Calculated properties

At the r2SCAN+rVV10 level, cubic scandium telluride (ScTe) (Fm$\bar{3}$m) shows a magnetic moment per atom of 0.0 μB/atom.

At the DFT (PBE) level, tetragonal zirconium ruthenium phosphide (ZrRu$_2$P$_2$) (I4/mmm) shows a calculated band-gap energy of 0.0 eV.

At the G₀W₀@r2SCAN, before the exciton level, Ca2(AsO4)Cl (Pbcm) shows a calculated E$_g$ (G0W0, no excitonic correction) of 7.46 eV.

According to r2SCAN meta-GGA, tetragonal lithium uranium nitride (LiUN$_2$) (I4$_1$/amd) has a shear modulus G of 69 GPa and a Young's modulus of elasticity of 181 GPa.

At the PBEsol+DMFT at 600 K, paramagnetic level, tetragonal magnesium nickel oxide (Mg$_7$Ni$_2$O$_{10}$) (P4/mmm) (double counting: following, kelvin: 600) shows a paramagnetic DMFT band gap of 0.0 eV, a m*/m$_{DFT}$ from DMFT of 3.0, a linear specific-heat coefficient γ (DMFT, per f.u.) of 57.3 mJ/(mol K²), a largest PM-state long-lived site magnetic moment along one axis calculated with DMFT of 1.2 μ_B and a maximum root-mean-square z component of the instantaneous local moment in DMFT of 1.66 μ_B.

At the HSE06 hybrid DFT level, Pb2CdF6 (P31c) shows a calculated E$_g$^dir of 5.90 eV.

According to r2SCAN meta-GGA, rhombohedral manganese sulfide (MnS$_2$) (R$\bar{3}$m) has a calculated band-gap energy of 0.6 eV. Measurements on MnS2 (Pa-3) find a band gap of 2.0 eV (approximate value quoted from Zhou et al.).

At the r2SCAN+U level, triclinic iron thorium fluoride (FeThF$_6$) (P$\bar{1}$) shows a theoretical density of 5.15 g/cm3 and an energy relative to the most stable decomposition products of 98 meV atom⁻¹.

According to r2SCAN meta-GGA, alpha-LiErO$_2$ (remark: 4f moments left out) has a magnetic moment per atom of 0.0 μB/atom.

According to phonons alone in PBEsol, at 300 K, tetragonal BaCd$_2$Zn$_2$ intermetallic (I4/mmm) has an electron mean free path λ (300 K) of 4.7 nm.

At the r2SCAN meta-GGA level, La2GeAs (Cmcm) shows a magnetic moment per atom of 0.0 μB/atom.

According to r2SCAN meta-GGA, Cs3Sb7 (P21/m) has a volume per atom of 50 Å³/atom.

According to r2SCAN+rVV10, Mn4PdTe4 (I-42m) has a site magnetic moment (max.) of 4.19 μ_B, a magnetisation μ$_{0M}$ of 0.00 T and a magnetic energy difference ΔE = E$_{other}$ − E$_{FM}$ (lowest-energy other order) of -309 meV per magnetic atom.

At the r2SCAN meta-GGA level, rhombohedral Er$_2$Rh$_3$Ga intermetallic (R$\bar{3}$m) (element: H) shows an avg. E$_{bind}$ of H inserted into the host of 0.27 eV.

At the r2SCAN meta-GGA level, Zr2BeP2 (P63/mmc) shows an E$_f$ of -1.1 eV per atom.

According to HSE06 hybrid DFT, tetragonal sodium telluride (Na$_5$Te$_3$) (I4/m) has a calculated band-gap energy of 2.2 eV.

At the r2SCAN meta-GGA level, Bi2Al2V2O9 (Pbam) shows a theoretical density of 6.17 g/cm3, an energy relative to the most stable decomposition products of 53 meV atom⁻¹, an energy of cohesion of 5.54 eV per atom and a total density of states (TDOS) at E$_F$ of 0.05 per eV per atom.

At the HSEsol level, tetragonal cesium palladium bromide (Cs$_2$PdBr$_4$) (P4/mmm) shows a calculated E$_g$^dir of 2.91 eV, a theoretical density of 3.99 g/cm3 and an energy relative to the most stable decomposition products of -40 meV atom⁻¹.

At the r2SCAN meta-GGA level, monoclinic rubidium manganese chromium oxide (RbMn$_2$CrO$_6$) (C2/m) shows a magnetic moment per atom of 0.0 μB/atom.

According to r2SCAN meta-GGA, tetragonal magnesium silver hydride (Mg$_3$Ag$_2$H$_2$) (I4/mmm) has a volume per atom of 14 Å³/atom.

According to r2SCAN meta-GGA, orthorhombic niobium cobalt germanide (NbCoGe) (Pnma) (remark: the magnetic order is undecided) has a magnetic moment per atom of 0.0 μB/atom.

At the r2SCAN meta-GGA level, hexagonal sodium barium antimonide (NaBaSb) (P6$_3$/mmc) shows a calculated band-gap energy of 0.7 eV.

According to r2SCAN meta-GGA, monoclinic copper chloride (CuCl$_2$) (C2/c) (remark: the magnetic order is undecided) has a site magnetic moment (max.) of 0.58 μ_B, a magnetisation μ$_{0M}$ of 0.00 T and a magnetic energy difference ΔE = E$_{other}$ − E$_{FM}$ (lowest-energy other order) of 0.0 meV per magnetic atom. Measurements on CuCl2 (C2/m) find an ordered moment of 0.5 μB (for Cu, at 2 K, by neutron diffraction, on a powder).

At the r2SCAN+U level, rhombohedral titanium vanadium fluoride (TiVF$_6$) (R3) shows a volume per atom of 14 Å³/atom.